DFT results

formula, system, functional, atomic volume [Å^3/atom], experiment
fluorite-type Al₂Pt, -1% uniaxial strain along [111], LAK, 17.2, unstrained Al2Pt (Fm-3m): volume 17.20 Å³/atom (diffraction)